DFT results

| crystal | symmetry | case | functional | result | measured |
|---|---|---|---|---|---|
| L10 MnPt | - | under biaxial strain of +2.25% in the (110) plane | PET-OMat-S (machine-learned potential) | volume 15.3 Å³/atom | unstrained MnPt (P4/mmm): volume 14.66 Å³/atom (diffraction) |
| Mo5Cu | No. 65 | - | vdW-DF3-opt2 | electronic DOS in a window of about ±0.2 eV centered on the Fermi energy 1.093 states/eV per atom | - |
| Al2Ga2AsN3 | No. 156 | - | PET-OMat-S (machine-learned potential) | ΔEf -0.72 eV atom⁻¹ | - |
| Al3BN2P2 | P-4m2 | at 12 GPa | MS2 | calculated direct gap Eg,dir 0.660 eV | - |